DFT-r2SCAN predicts that VCo4Ga3 (Cmmm) (Cmmm ordered phase, 42% dissimilar pairs) has a mass per unit volume of 8.805 g/cm3, an average distance from each atom to its closest neighbor of 2.455 Å, an a-axis length of 5.708 Å, a lattice constant b of 11.51 Å and a c of 5.694 Å.
MACE-MPA-0 (machine-learned potential) gives Ba5Sb2OSe (P4/mmm) (remark: without LO-TO splitting) a highest phonon wavenumber at q = 0 (without LO–TO splitting) of 191 1/cm.
In experiments on SrLaCuS3 (alloy, Pnma), the band gap is 1.86 eV (diffuse reflectance). DFT-HSE06 gives SrLaCuS3 (Cmcm) a calculated smallest valence-to-conduction band gap at the same k-point of 2.583 eV.
SCAN predicts that FeSbO4 (iron antimonate) (I4_1md) (ferromagnetic configuration) (remark: doubtful: it includes the strain energy of another functional's geometry) has a formation energy from the elements of -1.59 eV/atom.
r²SCAN-L gives Mn5Ir (Amm2) (on the lattice of Mn5Ni) a near-Fermi-level density of states (DOS, window half-width ≈ 0.2 eV) of 1.068 states/eV per atom.
DFT-PBEsol gives Ba2AlAgO4 (P4/mmm) a volume per atom of 15.4 Å3/atom.
BLYP predicts that W5Cu (P4/mmm) has a near-Fermi-level density of states (DOS, window half-width ≈ 0.2 eV) of 0.658 states/eV per atom.
r²SCAN-L predicts that PtC (R-3m) (remark: doubtful: it includes the strain energy of another functional's geometry) has a formation energy from the elements of 1.08 eV/atom.
PBEsol+D3(BJ) gives C26H26I2N2S3 (P-1) a mh* (harmonic average over directions) of 4.770 m_e.
DFT-PBEsol predicts that TlSnBi (I4mm) has a lowest zone-center optical phonon frequency (negative if imaginary) of 47.23 1/cm.
DFT-r2SCAN predicts that Ca2MgAg4Al3 (P-4m2) has a bulk modulus K of 63 GPa.
DFT-PBEsol gives Sc3YN2 (P6_3/mmc) a near-Fermi-level density of states (DOS, window half-width ≈ 0.4 eV) of 0.708 states/eV per atom.
DFT-PBEsol predicts that ordered Mg0.5Zn0.5LaGe (Immm) has a formation energy from the elements of -0.62 eV/atom.
OFR2 gives PdPtB (P2/m) (under biaxial strain of +0.75% in the (001) plane) a calculated band-gap energy of 0.00 eV.
M06-SX gives Cr2NbWN4 (P3m1) (+1.6% biaxial strain in the (0001) plane) a near-Fermi-level density of states (DOS, window half-width ≈ 0.2 eV) of 0.181 states/eV per atom.
AM05 predicts that SiPb (I-4m2) has a volume per atom of 23.5 Å3/atom.
DFT-HSE06 gives HgCd3Se2Te2 (R3m) (-3% biaxial strain in the (10-10) plane) a strain perpendicular to the (10-10) plane of 3.044 %.
PET-OMAD-S (machine-learned potential) predicts that ordered Mg0.8Zn0.2Te (R3m) has a lowest zone-center optical phonon frequency (negative if imaginary) of 20.58 1/cm.
DFT-PBEsol gives Hf3Ru4Ge4 (Immm) a near-Fermi-level density of states (DOS, window half-width ≈ 0.4 eV) of 0.649 states/eV per atom.
DFT (LDA) gives CSe2 (carbon diselenide) (P4_2/mnm) (pressurized to 2 GPa) a calculated smallest valence-to-conduction band gap at the same k-point of 1.540 eV.
DFT-r2SCAN predicts that Ge4SiC (P3m1) (under biaxial strain of -1% in the (0001) plane) has a strain perpendicular to the (0001) plane of 0.364 %.
DFT-r2SCAN gives Co5Ni3Ag2 (Amm2) (remark: doubtful: it includes the strain energy of another functional's geometry) a formation energy from the elements of 0.27 eV/atom.
PBEsol+DMFT predicts that NbGe2O6 (P-31m) has a max. long-lived d moment (PM state) of 0.721 μ_B, a maximum instantaneous local moment of a d shell of 1.483 μ_B and an effective mass enhancement of 2.549.
DFT-PBEsol predicts that LiGeBiSe3 (P3m1) has a second-order elastic constant C13 of 27.09 GPa, a second-order elastic constant C33 of 64.21 GPa, a second-order elastic constant C44 of 24.25 GPa, a Poisson's ratio (Voigt–Reuss–Hill average) of 0.258, a longitudinal wave velocity of the polycrystalline aggregate of 3.540 km/s and a polycrystalline shear wave velocity of 2.022 km/s.
DFT (LDA) predicts that Na4C4P3N (Fmm2) (C2 atomic arrangement) (remark: doubtful: it includes the strain energy of another functional's geometry) has a relative energy vs. Fmm2 ordering of 3.331 meV/atom.
DFT-r2SCAN predicts that Hg4Ag3 (I4/mmm) has a near-Fermi-level density of states (DOS, window half-width ≈ 0.2 eV) of 0.319 states/eV per atom.
DFT (LDA) gives Zr2Si (dizirconium silicide) (Pnma) (under biaxial strain of +1.2% in the (001) plane) a near-Fermi-level density of states (DOS, window half-width ≈ 0.4 eV) of 0.987 states/eV per atom.
B3LYP predicts that Hg2Cd4S3Se3 (P3m1) (under biaxial strain of +1.6% in the (0001) plane, other dimensions fixed) has a calculated smallest valence-to-conduction band gap at the same k-point of 1.183 eV.
MACE-MPA-0 (machine-learned potential) gives V3Pd2Pt (P4/mmm) (remark: without LO-TO splitting) a highest phonon wavenumber at q = 0 (without LO–TO splitting) of 236 1/cm.
HISS predicts that C6H12N2O8 (P-1) (pressurized to 4 GPa) (remark: doubtful) has an electron effective mass m* of 3.49 m_e.
PET-OMat-S (machine-learned potential) gives BiO2 (bismuth dioxide) (I4_1/amd) a bulk modulus K of 110 GPa.
DFT-r2SCAN predicts that alpha-NbPd3 (under biaxial strain of -3% in the (110) plane) has a near-Fermi-level density of states (DOS, window half-width ≈ 0.2 eV) of 0.445 states/eV per atom, a Fermi velocity averaged over the Fermi surface of 4.718 10⁵ m/s, an energy difference ΔE with respect to the unstrained lattice of 35.12 meV/atom and a mean in-plane stress σ∥ (positive = tensile) of -12.44 GPa.